Calculated properties

Within DFT (PBEsol), Bi2Se (space group P-3m1) is found to have a density of states N(E) averaged over approximately EF ± 0.4 eV of 0.529 states/eV per atom.
Sc_Mo in trigonal TaMoSe₃Te (space group P3m1) (1 out of 4) was studied in DFT (r2SCAN) (remark: doubtful: it includes the strain energy of another functional's geometry), where its energy of substitution equals -0.6 eV.
Within DFT (PBE), Na3Li3Cl4I2 (space group P2/m) (remark: doubtful: it includes the strain energy of another functional's geometry) is found to have an enthalpy of formation of -1.7 eV atom⁻¹.
Within PBE+D3(BJ), Sbᵢ[0] in rhombohedral Sb₂Se₂Te (space group R3m) (in-plane strain: +2% biaxial, plane: (0001), cell size: 35 atoms, μi = μi(pure element)) is found to have an E_f of 2.0 eV.
In experiments on the (110) surface of InP (F-43m), the electron affinity is 4.38 eV (single crystal, (110) face, photoelectric threshold minus gap). Within WC, the (110) surface of zinc-blende InP (space group F-43m) (10.4 Å film) is found to have an electron affinity (EA) of 4.2 eV.
Within DFT (r2SCAN), Se_As in rhombohedral GaAlAsSb (space group R3m) (1 in every 7, with +2% equibiaxial strain parallel to (0001) in the ordered crystal's frame) (remark: doubtful: it includes the strain energy of another functional's geometry) is found to have an energy of substitution of 0.5 eV.
monoclinic Sn₂GeSi₅C₄ (space group Pm) was studied in DFT (r2SCAN), where its theoretical density equals 4.593 g/cm^3, its average distance from each atom to its closest neighbor equals 1.984 Å, its lattice constant a equals 5.198 Å, its unit-cell parameter b equals 3.044 Å, its c-axis lattice parameter equals 11.43 Å and its cell angle beta (conventional cell) equals 94.91 °.
A (0 0 1) slab of scheelite lanthanum niobate (11.7 Å thick layer) was studied in DFT (PBE), where its electron affinity (EA) equals 3.0 eV.
In experiments on AuTe2I (Pmma), the volume is 30.24 Å³/atom (diffraction). orthorhombic AuTe₂I (space group Pmma) was studied in LAK, where its mean atomic volume equals 34 Å3/atom.
A (11-20) slab of trigonal BaSrZnAs₂ (space group P3m1) (4.4 Å thick layer) was studied in DFT (PBEsol), where its average distance from each atom to its closest neighbor equals 2.719 Å, its slab thickness between the outermost nuclei equals 2.953 Å and its shortest interatomic distance equals 2.513 Å.
Within HSE06@PBE, a (1 0 0) slab of orthorhombic indium(I) chloride (space group Cmcm) (4.3 Å thick layer) is found to have a calculated direct band gap of 3.295 eV.
A (1 1 0) slab of tetragonal CuPN₂ (space group I-42d) (9.3 Å thick layer) was studied in hybrid DFT (HSE06), where its E_vac − E_VBM equals 6.6 eV.